Calculated properties

Calculations on NbCo3Si4 (space group R3) with RPA@r2SCAN yield a heat of formation of -0.23 eV/atom.
With MS1, we obtain for platinum silicide (space group P4/nmm) a heat of formation of -0.57 eV/atom. Experiment gives PtSi (Pnma) a formation enthalpy of -120 kJ/mol, or -0.62 eV/atom (298.15 K).
Calculations on Ga7P3As4 (space group R3m) with PET-OMAD-S (machine-learned potential) yield a heat of formation of -0.34 eV/atom.
With DFT-r2SCAN, we obtain for MgAg2SnS4 (space group I-4) a heat of formation of -0.67 eV/atom.
With PET-MAD-S 1.6 (machine-learned potential), we obtain for KLiZnS2 (space group I-4m2) a heat of formation of -1.35 eV/atom.
Calculations on NiRhAl2 (space group R3m) with DFT-r2SCAN yield a heat of formation of -0.28 eV/atom.
Calculations on In2Al4AsPSb4 (space group Cm) with LAK (remark: doubtful: it includes the strain energy of another functional's geometry) yield a heat of formation of -0.26 eV/atom.
With PET-OMAD-S (machine-learned potential), we obtain for ordered BeSn0.5Si0.5P2 (space group I-4) a heat of formation of -0.30 eV/atom.
Calculations on Sc6Sn2C (space group Fm-3m) with mBEEF yield a heat of formation of -0.65 eV/atom.
Calculations on SrCaHgP2 (space group Cmc21) with PET-MAD-S 1.6 (machine-learned potential) yield a heat of formation of -1.01 eV/atom.
Calculations on RuCu2Al (space group F-43m) with RPA@PBEsol (remark: doubtful: it includes the strain energy of another functional's geometry) yield a heat of formation of -0.16 eV/atom.
With DFT (LDA), we obtain for ScNi2Si2 (space group I4/mmm) (remark: doubtful: it includes the strain energy of another functional's geometry) a heat of formation of -0.87 eV/atom.
Calculations on Zr2TiN3 (space group Immm) with r2SCAN+D3(BJ) yield a heat of formation of -1.97 eV/atom.
With DFT-PBEsol, we obtain for BaAg2GeSSe3 (space group P1) a heat of formation of -0.72 eV/atom.
Calculations on CuAgBr2Cl2 (space group C2) with DFT (LDA) (remark: not the ground state; doubtful) yield a heat of formation of -0.61 eV/atom.
With DFT-r2SCAN, we obtain for SrLaPd4As4 (space group Cmmm) a heat of formation of -0.92 eV/atom.
Calculations on ZrS2 (space group Fd-3m) with DFT (LDA) yield a heat of formation of -1.69 eV/atom. Experiment gives ZrS2 (α, P-3m1) a formation enthalpy of -577.39 kJ/mol (298 K).
Calculations on GaPSSe3 (space group P1) with DFT-r2SCAN yield a heat of formation of -0.41 eV/atom.
Calculations on YAgO (space group P4/nmm) with BLYP yield a heat of formation of -2.22 eV/atom.
With DFT (LDA), we obtain for Zn2SnO4 (space group I-42d) (remark: doubtful: it includes the strain energy of another functional's geometry) a heat of formation of -1.68 eV/atom.
With DFT-r2SCAN, we obtain for ordered Hg0.25Zn0.75Se0.75Te0.25 (space group Pmm2) a heat of formation of -0.61 eV/atom.
With DFT-PBEsol, we obtain for InAl3B2As6 (space group P3m1) a heat of formation of -0.03 eV/atom.
With r2SCAN+rVV10, we obtain for InLiSn (space group F-43m) a heat of formation of -0.15 eV/atom.
With DFT-PBEsol, we obtain for Co10SiGe (space group Imm2) (remark: doubtful: it relaxed to a cell whose proportions differ from the given one's by over 8%) a heat of formation of -0.14 eV/atom.